Calculated properties

| crystal | symmetry | system | functional | remark | calculated smallest direct gap [eV] | measured |
|---|---|---|---|---|---|---|
| orthorhombic MoWSe₄ | Pmmn | - | optB88-vdW | - | 1.090 | MoWSe4 (alloy, P63/mmc): smallest direct gap 1.6 eV (80 K, reflectance) |
| Mg3Zn2O5 | Immm | (001) surface, 15.0 Å film | WC | - | 1.379 | - |
| wurtzite GaN | P63mc | (10-10) surface, 11.0 Å film | LAK | - | 2.144 | bulk GaN (2H, P63mc): band gap 3.44 eV (direct) |
| Zn₄MgS₅ | - | thin film exposing the (112̄0) face, thickness ≈ 8 Å, indices referred to the ordered cell, Te substituted for the outermost S | HSE06@PBE | - | 3.120 | - |
| Sn5S3Se7 | Cm | - | HSE06@PBE | - | 1.284 | - |
| orthorhombic NbAlO₄(010) slab | Pnc2 | 4.6 Å thick layer | DFT (LDA) | - | 3.812 | - |
| tetragonal InAgS₂(110) slab | - | 4.2 Å thick layer | HSE06@PBE | - | 3.017 | bulk InAgS2 (chalcopyrite, I-42d): band gap 1.9 eV |
| rhombohedral GaInNAs(112̄0) slab | R3m | 3.7 Å thick layer | DFT-r2SCAN | - | 1.790 | - |
| trigonal PbBr₂ | P3̄m1 | freestanding sheet, 1 monolayer | PBE0@PBE | - | 4.792 | bulk PbBr2 (Pnma): optical gap 3.93 eV (8 K, two-photon excitation spectroscopy) |
| rhombohedral Sb2Se3 | R-3m | sheet, 3 layers | DFT (LDA) | doubtful: the gap is so narrow that the bands may be crossed or inverted | 0.175 | bulk Sb2Se3 (orthorhombic, Pnma): smallest direct gap 1.17 eV (298 K) |
| trigonal AlGaIn₂N₄(112̄0) slab | P3m1 | 8.4 Å thick layer | HSE06@PBE | - | 1.650 | - |
| zinc-blende ZnTe(110) slab | - | 13.1 Å thick layer | DFT (LDA) | - | 1.375 | bulk ZnTe (F-43m): band gap 2.26 eV (298 K) |